Simulation summary

germanium disulfide [P4$_2$/nmc]
functional: r2SCAN+rVV10
incompressibility: 35 GPa
lab value: GeS2 (amorphous): bulk modulus 13.5 GPa

SrRh$_3$O$_6$ [Cmcm]
functional: r2SCAN meta-GGA
incompressibility: 107 GPa

wadsleyite (Mg2SiO4) [Imma]
functional: r2SCAN meta-GGA
incompressibility: 172 GPa
lab value: bulk modulus 174 GPa (Brillouin scattering)

V$_2$Si$_4$O$_{13}$ [C2]
functional: r2SCAN+U
incompressibility: 53 GPa

LaFe$_9$Si$_4$ [I4/mcm]
functional: r2SCAN meta-GGA
incompressibility: 115 GPa

ZnCoS2 [I-42d]
functional: r2SCAN+rVV10
incompressibility: 79 GPa

Al2TiS4 [P-3m1]
functional: r2SCAN+rVV10
incompressibility: 43 GPa

RaNi$_4$O$_8$ [R$\bar{3}$m]
functional: r2SCAN+U
incompressibility: 95 GPa

kesterite Cu2ZnSiS4 [I-4]
functional: r2SCAN meta-GGA
incompressibility: 87 GPa

CsAg$_2$VSeS$_3$ [Pna2$_1$]
functional: r2SCAN+rVV10
incompressibility: 18 GPa

Ac4Ga2AsN5 [C2/c]
functional: r2SCAN+rVV10
incompressibility: 100 GPa

Co$_5$Rh$_6$Ge [P$\bar{3}$m1]
functional: r2SCAN meta-GGA
incompressibility: 204 GPa

AlTi$_3$N$_4$ [Pm$\bar{3}$m]
functional: r2SCAN meta-GGA
incompressibility: 287 GPa

TbPtGa [Pnma]
functional: r2SCAN meta-GGA
incompressibility: 123 GPa

Ti$_2$W$_2$AlC$_3$ [P6$_3$/mmc]
functional: r2SCAN meta-GGA
incompressibility: 254 GPa

Mg$_{30}$SnSe$_{32}$ [Amm2]
functional: r2SCAN+rVV10
incompressibility: 65 GPa